Calculated properties

compound & symmetry & system & method & result & measured \\
\hline
ZrTe2 & C2/m & - & vdW-DF3-opt2 & enthalpy of formation -0.87 eV atom⁻¹ & ZrTe2 (P-3m1): formation enthalpy -294.1 kJ/mol (powder, 298.15 K, fluorine combustion calorimetry) \\
In2GaAl4P7 & Cm & neutral Ga-on-Al antisite (site 3 of 4), 28-atom cell & HISS & computed maximum gap around the Fermi energy 2.444 eV; computed gap between the highest occupied and lowest unoccupied levels 2.444 eV & - \\
CdSnGe2O6 & C2/c & - & HSE12s & computed E$_{gap}$ 2.13 eV & - \\
(100) matlockite-type BaFI surface & No. 129 & thickness t = 6.9 Å & PBEsol & ionisation energy 4.82 eV & - \\
Mn$_{3}$Se$_{4}$Te$_{2}$ & No. 156 & - & rMS-RPBEl & near-Fermi-level density of states (DOS, window half-width ≈ 0.4 eV) 0.353 states/eV per atom; spin polarisation in the vicinity of the Fermi level 68.14 %; max. atomic spin moment m$_{s}$ 3.441 μB & - \\
ScRu2P2 & I4/mmm & - & r2SCAN+SOC & average volume per atom 14.7 Å³/atom & - \\
ilmenite-type zinc metastannate & - & - & DD-r2SCANH & computed maximum gap around the Fermi energy 4.369 eV; computed gap between the highest occupied and lowest unoccupied levels 4.369 eV & optical gap 3.7 eV (at an unstated temperature, by optical absorption) \\
LaPdAl$_{11}$ & No. 2 & neutral Va$_{\mathrm{Al}}$ defect (next to 9 Al, 2 La and 1 Pd), 26-site supercell, all Δμ = 0 relative to the elemental phases & r2SCAN & defect formation energy 0.58 eV & - \\